DFT results

GFN1-xTB (tight binding) run on SnSi3Ge4 in P-4m2, -1.6% uniaxial strain along [001] finished: lowest q = 0 optical phonon frequency ν_opt (minus sign if imaginary) = 39.09 cm^-1
GGA-PBE run on PtPdF8 in C2 finished: enthalpy of formation = -1.3 eV per atom
r2SCAN+rVV10 run on NbP in Fm-3m finished: calculated band-gap energy = 0.0 eV; vs experimental value: NbP (I41md): band gap 0 eV (a metal, no gap)
GLLB-SC run on cubic barium zirconate, pressure: 4.5 GPa finished: calculated band-gap energy = 6.2 eV; vs experimental value: BaZrO3 (perovskite, Pm-3m) at ambient pressure: band gap 5.0 eV (powder, optical spectroscopy)
GGA-PBE run on Y2MgSe4 spinel finished: enthalpy of formation = -1.7 eV per atom
PET-OMat-S (machine-learned potential) run on TaNbCN in P3m1, ε_[0001] = -2.4%, uniaxial finished: cell volume per atom = 11 Å3/atom
HSEsol run on Ti3GeO8 in Cm finished: calculated direct gap E_g,dir = 4.491 eV
GGA-PBEsol run on Na2Zn2CSe in P4mm, ε_[001] = -1.2%, uniaxial finished: conduction-band effective mass = 0.12 m0
GGA-PBE run on InGaAlP3 in P3m1, ε_biax = -1% in the (10-10) plane finished: cell volume per atom = 22 Å3/atom
r2SCAN meta-GGA run on HfZrNbN3 in I4mm finished: cell volume per atom = 11 Å3/atom
rev-vdW-DF2 run on Hf5S6Se4 in Cm (remark: doubtful) finished: conduction-band effective mass = 0.53 m0
SevenNet-0 (machine-learned potential) run on Pt3Cu4Al5 in Cmm2 (remark: doubtful: it relaxed to a cell whose proportions differ from the given one's by over 8%) finished: enthalpy of formation = -0.3 eV per atom
TPSS run on ordered ScGa0.5Al0.5O3 in P-6m2 (remark: doubtful: it includes the strain energy of another functional's geometry) finished: enthalpy of formation = -3.1 eV per atom
HSE06 hybrid DFT run on AlBN2 in P3m1 finished: calculated direct gap E_g,dir = 6.606 eV
GGA-PBE run on tungsten trioxide in R-3c (remark: doubtful) finished: average electronic part of the relative permittivity = 9.573, zero-frequency electronic refractive index (directional average) = 3.094; vs experimental value: WO3 (P21/c): electronic permittivity 5 (300 K), refractive index 2.5 (single crystal, 298 K, mean of principal indices, modified Chaulnes method)
LAK run on magnesium plumbide in P-3m1 finished: calculated band-gap energy = 0.0 eV
GGA-PBEsol run on Mg5ZnP2BiAs in Amm2, on the lattice of Cd5ZnP2BiAs (remark: doubtful: the gap is so narrow that the bands may be crossed or inverted) finished: calculated band-gap energy = 0.1 eV
revPBE run on KLaHf2S6 in P4/mmm (remark: doubtful: the cell is unstable against strain in DFT) finished: c44 = 21.44 GPa, ν_H = 0.302, polycrystalline longitudinal sound velocity = 4.897 km/s, transverse elastic wave velocity in the polycrystal = 2.609 km/s, elastic-constant Debye temperature T_D = 296.9 K
r2SCAN meta-GGA run on BaAl2ZrO6 in P4/mmm finished: enthalpy of formation = -3.2 eV per atom
DFT-LDA run on SnWO5 in I4mm, pressure: 20 GPa finished: calculated band-gap energy = 0.2 eV
PW91 run on CrNbSe4, freestanding sheet finished: electronic density of states near the Fermi level (within about 0.2 eV) = 0.314 states/eV per atom, spin polarization near the Fermi level = 7.15 %, maximum local spin moment = 2.509 μ_B
GGA-PBEsol run on TaW6 in Fmmm, +1% biaxial strain in the (010) plane finished: electronic density of states near the Fermi level (within about 0.2 eV) = 0.393 states/eV per atom
RPBE+U run on rutile SnO2 in P42/mnm, at 4.5 GPa finished: conduction-band effective mass = 0.17 m0; vs experimental value: SnO2 (P42/mnm) at ambient pressure: electron mass 0.3 m_e (density-of-states)
GGA-PBE run on B2 ScRu in Pm-3m finished: K_0 = 143 GPa
GGA-PBEsol run on β-Ga2O3 in C2/m, -1.5% biaxial strain in the (010) plane finished: cell volume per atom = 10 Å3/atom; vs experimental value: unstrained Ga2O3 (C2/m): volume 10.44 Å³/atom (273 K, diffraction)
PBE+D3(BJ) run on ordered AlAs0.5Sb0.5 in P-4m2 finished: c13 = 46.29 GPa, c33 = 92.16 GPa, c44 = 43.66 GPa, ν_H = 0.267, theoretical Vickers hardness (H_v, empirical model) = 5.140 GPa, polycrystalline longitudinal sound velocity = 5.157 km/s
GGA-PBE run on HfTaN2 in P-6m2, ε_[0001] = +1.5%, uniaxial finished: calculated band-gap energy = 0.0 eV
GGA-PBE run on NaCo5O3F5 in Cm, ε_[010] = +3%, uniaxial (remark: not the ground state) finished: maximum local spin moment = 2.458 μ_B, strain energy = 2.020 meV/atom, uniaxial stress σ (positive in tension) = 1.483 GPa
GGA-PBEsol run on NiPt6Si in P4/mmm (remark: doubtful) finished: maximum local spin moment = 0.479 μ_B
rev-vdW-DF2 run on GeGa4Te7 in P-3m1 finished: density ρ = 6.472 g/cc, nearest-neighbor distance averaged over all atoms = 2.832 Å, average Ga-site bond length (6 nearest neighbors) = 2.895 Å
r2SCAN meta-GGA run on InSnTe2 in P4/mmm, +1% biaxial strain in (001), no Poisson relaxation finished: lowest q = 0 optical phonon frequency ν_opt (minus sign if imaginary) = 12.10 cm^-1
PET-MAD-S 1.6 (machine-learned potential) run on BaAl4 in I4/mmm, ε_biax = +4.5% in the (001) plane (remark: without LO-TO splitting) finished: top zone-centre optical mode = 309 cm^-1